crystal  symmetry  case  theory  calculated E_gap [eV]  experiment
rhombohedral Sc4In2AlN7  R3m  +0.75% [0001] uniaxial strain  GGA-PBE  0.95  -
mitrofanovite Pt3Te4  R-3m  ε_biax = +2% in the (0001) plane  DFT-LDA  0.00  unstrained Pt3Te4 (trigonal layered mitrofanovite, R-3m): band gap = 0 eV (metallic, no gap)